First-principles data

Q: What does DFT-LDA give for CuInTe2 (space group P3m1)?
A: The computed band gap Eg is 0.00 eV.
Measurements on CuInTe2 (chalcopyrite, I-42d) find a band gap of 0.95 eV (298 K).

Task: estimate the DFT (PBEsol) result for AgGaV2O6 (space group P4/mmm) (at the lattice parameters of AgInV2O6).
Answer: density of states within about 0.2 eV of the Fermi energy 0.305 states/eV per atom

Q: What does r²SCAN+rVV10 give for W2Se3S (space group Cm) ((100) plane strained biaxially by +3%, remaining dimensions unchanged) (remark: doubtful)?
A: The electron effective mass is 0.44 m_0.

Q: What does DFT (PBE) give for Co2HfSi2 (space group I4/mmm) (remark: doubtful: it includes the strain energy of another functional's geometry)?
A: The ΔEf is -0.73 eV per atom.

Task: estimate the RPBE result for Co3NiSi8 (space group C2/m) (under biaxial strain of +1.5% in the (100) plane).
Answer: computed band gap Eg 0.00 eV

Q: What does MACE-MPA-0 (machine-learned potential) give for willemite-II Si3N4 (uniaxial strain ε = -2.4% along [111])?
A: The strain energy per atom is 9.136 meV/atom and the uniaxial stress (tension positive) is -12.63 GPa.

Task: estimate the optB88-vdW result for Zr2Rh (space group I4/mcm).
Answer: computed band gap Eg 0.00 eV
Measurements on Zr2Rh (I4/mcm) find a band gap of 0 eV (a metal, no gap).

Q: What does r2SCAN meta-GGA give for LaLuTi2O6 (space group I-42m)?
A: The ΔEf is -3.39 eV per atom.

Q: What does DFT (PBE) give for InAl3O6 (space group Cm) (+0.5% biaxial strain in the (001) plane)?
A: The maximum first-shell O–neighbour separation r_max is 2.206 Å and the out-of-plane strain normal to (001) is -0.264 %.

Task: estimate the DFT (PBEsol) result for Ge2SiC (space group P-4m2) (under biaxial strain of -2% in the (001) plane).
Answer: out-of-plane strain normal to (001) 1.433 %

Task: estimate the PET-MAD-S 1.6 (machine-learned potential) result for HfTi7Si8 (space group Pmmm) (+1.6% uniaxial strain along [010]).
Answer: atomic volume 14.9 Å^3/atom

Q: What does HSEsol give for Cu3In2GaO6 (space group P-3m1)?
A: The computed band gap Eg is 1.71 eV.

Q: What does GLLB-SC give for HfZr3O8 (space group P-4m2) (under uniaxial strain of +2.4% in the [110] direction, other dimensions fixed) (remark: doubtful)?
A: The directional harmonic mean hole mass ⟨1/mh*⟩⁻¹ is 1.636 m_0.

Task: estimate the DFT (PBE) result for ScAl3N4 (space group Pm).
Answer: computed direct gap Eg,dir 3.680 eV

Task: estimate the WC result for Heusler VFe2Sn (remark: not the ground state).
Answer: density of states within about 0.2 eV of the Fermi energy 1.060 states/eV per atom, average electron speed at the Fermi level 1.425 10⁵ m/s, spin polarization P close to the Fermi level 76.83 % and highest spin magnetic moment among all atomic sites 0.574 μB

Q: What does rev-vdW-DF2 give for WMo3S4Se4 (space group Pm) (-2% biaxial strain in the (001) plane)?
A: The a-axis lattice constant is 5.486 Å, the unit-cell edge length b is 3.169 Å, the cell parameter along the c axis is 12.85 Å, the volumetric mass density is 6.805 g/cc, the nearest-neighbor distance averaged over all atoms is 2.442 Å and the shortest bond length from S to its first coordination sphere is 2.399 Å.

Q: What does DFT (PBEsol) give for cubic ZrN?
A: The density of states within about 0.2 eV of the Fermi energy is 0.337 states/eV per atom and the average electron speed at the Fermi level is 10.10 10⁵ m/s.

Q: What does PBE0 give for tetragonal BaTiO3 (space group P4mm)?
A: The computed band gap Eg is 3.91 eV.
Experiment gives BaTiO3 (P4mm) a band gap of 3.2 eV.

Task: estimate the DFT (PBE) result for Si5Ge3 (space group P-43m) (-2.4% biaxial strain in the (111) plane).
Answer: strain energy per atom 15.40 meV/atom and average in-plane stress (σxx + σyy)/2 (tensile > 0) -4.971 GPa

Task: estimate the PBE+D4 result for Cd6S3Se2Te (space group Cm) (uniaxial strain ε = -1% along [001]).
Answer: electron effective mass 0.09 m_0

Task: estimate the DFT-LDA result for PVO4 (space group Cmmm) (at the lattice parameters of PNbO4).
Answer: total magnetic moment per atom 0.22 μB per atom

Q: What does DFT (PBE) give for Sc4AlN5 (space group I4/mmm) (+1% uniaxial strain along [100])?
A: The atomic volume is 11.1 Å^3/atom.

Q: What does DFT (PBE) give for InOH (space group Fddd)?
A: The electron effective mass is 0.50 m_0.

Q: What does AM05 give for hexagonal CdTe?
A: The C33 is 61.37 GPa, the C44 is 10.28 GPa, the Poisson's ratio (Hill) is 0.345, the longitudinal acoustic velocity (polycrystalline average) is 3.055 km s⁻¹, the polycrystalline transverse sound velocity is 1.487 km s⁻¹ and the elastic Debye temperature θD is 151.8 K.
When CdTe (F-43m) is measured, the longitudinal speed of sound is 3.08 km/s and the Debye temperature is 158 K (from elastic constants, from measured elastic constants). When CdTe (zincblende, F-43m) is measured, the Poisson's ratio is 0.41 and the transverse speed of sound is 1.7 km/s (300 K).

Task: estimate the WC result for GeZr2TiO8 (space group I-4).
Answer: ΔEf -3.05 eV per atom

Task: estimate the DFT (PBEsol) result for CrNbCSi (space group R3m).
Answer: atomic volume 12.2 Å^3/atom

Q: What does DFT-LDA give for a sheet of PbS (on the lattice of PbSe) (remark: without LO-TO splitting)?
A: The highest optical phonon frequency at Γ is 293 1/cm.

Q: What does HSE06@PBE give for Ga4TeSe3 (space group P3m1)?
A: The computed band gap Eg is 1.08 eV.

Q: What does DFT (PBE) give for δ′-NbN (space group P6_3/mmc)?
A: The longitudinal acoustic velocity (polycrystalline average) is 8.204 km s⁻¹, the polycrystalline transverse sound velocity is 4.715 km s⁻¹ and the elastic Debye temperature θD is 703.0 K.
Measurements on NbN (hexagonal epsilon-NbN, P63/mmc) find a longitudinal speed of sound of 8.77 km/s (ceramic, 300 K, ultrasonic interferometry), a transverse speed of sound of 4.91 km/s (ceramic, 300 K, ultrasonic interferometry) and a Debye temperature of 738 K (ceramic, 300 K, from elastic constants, ultrasonic interferometry).

Task: estimate the DFT (PBEsol) result for MoNbN2 (space group P4/mmm).
Answer: softest optical mode frequency at q = 0 (negative if unstable) -347.1 1/cm

Q: What does DFT (PBEsol) give for CoRhIr2Cu2 (space group Pmm2)?
A: The volumetric mass density is 14.78 g/cc, the nearest-neighbor distance averaged over all atoms is 2.549 Å, the a-axis lattice constant is 2.663 Å, the unit-cell edge length b is 3.649 Å, the cell parameter along the c axis is 7.785 Å and the ⟨dNN⟩ (Ir site, 12-fold coordination) is 2.612 Å.

Task: estimate the PET-OMat-S (machine-learned potential) result for AgInSn (space group Amm2) (remark: doubtful: it relaxed to a cell whose proportions differ from the given one's by over 8%).
Answer: atomic volume 23.9 Å^3/atom